Calculated properties

crystal & symmetry & case & theory & remark & result & experiment \\
\hline
cubic SrTiO$_{3}$ & - & - & r2SCAN meta-GGA & - & D$_{calc}$ 5.109 g/cm3; average nearest-neighbor distance 2.115 Å; a 3.907 Å; shortest Ti nearest-neighbor distance 1.953 Å & density 5.13 g/cm³ (synthetic), a = 3.905 Å (perovskite, 298 K) \\
rhombohedral YInO$_{3}$ & R3c & - & MACE-MPA-0 (machine-learned potential) & - & bulk elastic modulus 145 GPa & - \\
orthorhombic Na$_{2}$ZnSi$_{2}$O$_{6}$ & Fdd2 & - & DFT (PBE) & - & a 7.215 Å; lattice parameter b 21.66 Å; unit-cell parameter c 7.550 Å; D$_{calc}$ 2.968 g/cm3; average nearest-neighbor distance 1.780 Å; minimum first-shell distance around Zn 1.960 Å & a = 7.12, b = 21.503, c = 7.4 Å (diffraction, on the paper's own axes), density 3.1 g/cm³ (zinc chkalovite) \\
monoclinic PtPdNi$_{2}$Si$_{4}$ & Pm & - & LAK & - & near-Fermi-level density of states (DOS, window half-width ≈ 0.2 eV) 0.293 states/eV per atom & - \\
B20 CoGe & P213 & at 6 GPa & r2SCAN meta-GGA & - & V/N 11.6 Å³ per atom & - \\
cubic CuZnAs & F-43m & +1% biaxial strain in the (001) plane & PET-MAD-S 1.6 (machine-learned potential) & - & V/N 16.6 Å³ per atom & - \\
zinc-blende SiGe & F-43m & - & DFT (PBEsol) & - & theoretical direct band gap 1.545 eV & - \\
orthorhombic PdNiSi$_{2}$ & Pmc2$_{1}$ & -0.8% uniaxial strain along [100] & PET-MAD-S 1.6 (machine-learned potential) & - & V/N 13.3 Å³ per atom & - \\
hexagonal Ta$_{3}$Nb$_{2}$VN$_{6}$ & P-6 & -1% uniaxial strain along [0001] & DFT (PBE) & - & V/N 11.1 Å³ per atom & - \\
monoclinic ZrPtS$_{4}$ & P2/m & +0.8% biaxial strain in the (100) plane & r²SCAN+D3(BJ)-ATM & - & strain energy 1.219 meV per atom; half-trace of the in-plane stress tensor (compression negative) 1.157 GPa & - \\
trigonal Mo$_{3}$CrS$_{4}$Se$_{4}$ & P3m1 & +0.8% uniaxial strain along [11-20] & GFN1-xTB (tight binding) & doubtful: it relaxed to a cell whose proportions differ from the given one's by over 8% & V/N 18.1 Å³ per atom & - \\
rhombohedral RuCo$_{3}$Si$_{8}$ & R-3m & at 4 GPa & r2SCAN meta-GGA & - & relative change in volume ΔV/V$_{0}$ -1.936 % & - \\